{"compound": "SrPb₂F₆", "space_group": "No. 71", "method": "AM05", "computed minimum direct band gap [eV]": 4.856}
{"compound": "In2BiSbS6", "space_group": "Pmn21", "system": "-0.75% biaxial strain in the (100) plane", "method": "RS-DDH", "computed minimum direct band gap [eV]": 2.416}
{"compound": "GaAl₂N₃", "space_group": "No. 129", "method": "DD-RSH-CAM", "computed minimum direct band gap [eV]": 4.474, "experimental value": "GaAl2N3 (alloy, P63mc): band gap 4.87 eV (film, optical transmittance and reflectance)"}
{"compound": "AuIrS₂", "space_group": "No. 166", "system": "+2% [0001] uniaxial strain", "method": "hybrid DFT (HSE06)", "computed minimum direct band gap [eV]": 2.465, "energy relative to the unstrained structure [meV/atom]": 6.128, "uniaxial stress (tension positive) [GPa]": 5.097}